Calculated properties

1. BiCd₃PAs₂ in P6̄m2: PET-OMat-S (machine-learned potential) volume 31 Å³/atom
2. ordered Cd₀.₂₅Zn₀.₇₅O in Cm: PBE theoretical energy gap 0.4 eV; vs measured: Cd0.25Zn0.75O (alloy, P63mc): band gap 2.46 eV (film, near-band-edge luminescence)
3. Al₃Ga₃In₂N₈ in Pm: PBEsol theoretical lowest direct bandgap 1.043 eV
4. ordered Sc₀.₅In₀.₅N in Pm, -3% uniaxial deformation along [100]: AM05 theoretical lowest direct bandgap 1.444 eV